Computed values

C10H8Cl2F2N2Pt (space group P-1), at 0.5 GPa / PET-MAD-S 1.6+D3(BJ) (machine-learned potential) / volume 11.1 Å³/atom; vs measured: C10H8Cl2F2N2Pt (P-1) at ambient pressure: volume 11.95 Å³/atom (150 K, diffraction)
HfSSe2TaTe (space group C2/m) / rev-vdW-DF2 / volume 24.2 Å³/atom
Ga2Al6N6AsP (space group Cm), +1% uniaxial strain along [100] / r2SCAN meta-GGA / volume 13.0 Å³/atom
stannite CZSiS, -1.6% biaxial strain in the (110) plane / PET-OMat-S (machine-learned potential) / volume 18.0 Å³/atom; vs measured: unstrained Cu2ZnSiS4 (Pmn21): volume 18.26 Å³/atom (296 K, diffraction)
Co4Ti5W (space group P4/mmm), at 10 GPa / DFT (PBEsol) / volume 12.6 Å³/atom
Cu3Pd4Sn2 (space group C2/m), +2% biaxial strain in the (100) plane / DFT (PBEsol) / volume 15.0 Å³/atom
Co2InTa (space group P4/mmm) / DFT (PBEsol) / volume 14.3 Å³/atom
CoFeMnNi9 (space group P4mm) / DFT (PBEsol) / volume 10.6 Å³/atom
C2GeNb (space group P3m1), -1% biaxial strain in the (0001) plane / MACE-MPA-0 (machine-learned potential) / volume 13.0 Å³/atom
L21 Co2GaMn / r2SCAN meta-GGA / volume 11.4 Å³/atom
Fe4MoTi6W (space group I4/mmm) / DFT (PBEsol) / volume 13.5 Å³/atom
vanadium(II) selenide (space group P63/mmc) / DFT (PBEsol) (remark: not the ground state) / volume 16.6 Å³/atom; vs measured: volume 16.59 Å³/atom (diffraction)